Computed values

scandium indium nitride ScInN₂ [Pna2₁] / HSE06 / calculated least direct gap: 3.38 eV / calculated band gap with spin-orbit coupling: 3.09 eV / density: 5.25 g/cm³ / energy above competing phases: 183 meV/atom
Nb-In compound Nb₅In₂ [C2/m], (100) surface / the study of adsorption in HSE06 (starting from r2SCAN's structures) / adsorption energy of H by HSE06: -1.23 eV / adsorption energy of N by HSE06: -3.25 eV / adsorption energy of H less that of N by HSE06: 2.02 eV
Cd₆SiTe₈ [F-43m] / r2SCAN+rVV10 / volume: 33.5 Å³/atom
BaSBr [Immm] / r2SCAN / bulk modulus: 24 GPa
Bi₂GeO₅ [C2/m] / r2SCAN / density: 8.38 g/cm³ / energy above competing phases: 58 meV/atom / cohesive energy: 4.31 eV/atom
Hf-Sn compound Hf₅Sn₃ [P6₃/mcm], (11-22) surface / r2SCAN / surface energy: 1.58 J/m2
Ta-Au compound TaAu [P4/mmm], (101) surface / r2SCAN / work function: 4.77 eV
Bi17ScIn6O36 [P1], (01-1) surface / r2SCAN / surface energy: 0.46 J/m2
ZrPtZn5 [P4/mmm], (113) surface / r2SCAN / work function: 3.95 eV
Lu₂MnS₄ thiospinel / r2SCAN (remark: with most of the surface rearranged) / elongation of the equilibrium shape: 1 / flatness of the equilibrium shape: 1 / share of the equilibrium shape on its main form of face: 59 % / mean surface energy of the equilibrium shape: 0.743 J/m² / formation energy of a 5 nm particle: -1.846 eV per atom / sphericity of the equilibrium shape: 0.92
sodium lead selenide NaPb₃₁Se₃₂ [Pm-3m] / r2SCAN+rVV10 / formation energy: -0.68 eV/atom
zirconium titanium arsenide ZrTiAs [I4/mmm] / r2SCAN / bulk modulus: 145 GPa
zirconium indium sulfide Zr₃InS [Cmcm], (130) surface / the study of adsorption in HSE06+D4 (starting from r2SCAN's structures) / adsorption energy of H by HSE06+D4: -1.24 eV
AlGeO₃(10-10) slab [P-31m] / the study of adsorption in HSE06 (starting from r2SCAN's structures) / adsorption energy of OH by HSE06: 1.58 eV
Cu₂Ga₂Te₃Se(11-1) slab [C2] / r2SCAN+rVV10 / surface energy: 0.50 J/m2
Sr3Ga3N5 [P-1] / HSE06 / calculated least direct gap: 2.56 eV
trizirconium tetranitride [Cmcm] / r2SCAN / calculated band gap: 0.24 eV; vs experiment: Zr3N4 (phase not stated): band gap 2.2 eV (approximate value)
Ru2VGe [Fm-3m] / r2SCAN (remark: the magnetic order is undecided) / largest atomic moment: 1.04 μB / magnetisation: 0.22 T / size of the spin polarisation at Fermi level: 98 % / lead of parallel spins over the best other order: 4 meV per magnetic atom
ZrBe2 [P6/mmm], (11-22) surface / r2SCAN+rVV10 / surface energy: 2.25 J/m2
BaMn₂Si₂O₇ [C2/c], neutral point defect V_Mn / r2SCAN+U / change of the net moment by a vacancy: 3 μB
Ni₄Ge₃Si [P2₁/m] / r2SCAN / shear modulus: 75 GPa / Young's modulus: 195 GPa
gamma-lithium iron dioxide / r2SCAN+U / formation energy: -1.95 eV/atom; vs experiment: LiFeO2 (alloy, Fm-3m): formation enthalpy -750.7 kJ/mol (solution calorimetry)
vanadium tungsten selenide VW₁₇Se₃₆ [P-6m2] / HSE06+D3 / formation energy: -0.64 eV/atom
sodium strontium copper phosphide NaSr₁₇Cu₁₈P₁₈ [P-3m1], (11-21) surface / r2SCAN / surface energy: 1.00 J/m2